Calculated properties

1. Hf₂Pd in I4/mmm, (001) plane strained biaxially by +1%, remaining dimensions unchanged: PBEsol (remark: without LO-TO splitting) ω_max(Γ) 169 1/cm
2. Si2As2O in Cmc21: PBEsol (remark: without LO-TO splitting) ω_max(Γ) 854 1/cm
3. zinc-blende AlP in F-43m, +1.6% biaxial strain in the (110) plane: WC (remark: without LO-TO splitting) ω_max(Γ) 426 1/cm [measured: unstrained AlP (zincblende, F-43m): zone-centre TO phonon = 54.5 meV]
4. SrSi₂ (strontium disilicide) in R3̄m: PBEsol (remark: without LO-TO splitting) ω_max(Γ) 402 1/cm
5. In₂NAs in P4̄m2: PBEsol (remark: without LO-TO splitting) ω_max(Γ) 404 1/cm
6. HfZrCN in P3m1: r2SCAN (remark: without LO-TO splitting) ω_max(Γ) 697 1/cm
7. wurtzite boron phosphide in P6₃mc: PBEsol (remark: without LO-TO splitting) ω_max(Γ) 807 1/cm [measured: BP (zinc blende, F-43m): highest zone-centre phonon = 794 cm⁻¹ (300 K, Raman scattering)]
8. KF (potassium fluoride) in Fm3̄m, +2% biaxial strain parallel to (001): PBEsol (remark: without LO-TO splitting) ω_max(Γ) 198 1/cm [measured: unstrained KF (Fm-3m): highest zone-centre phonon = 185.8 cm⁻¹]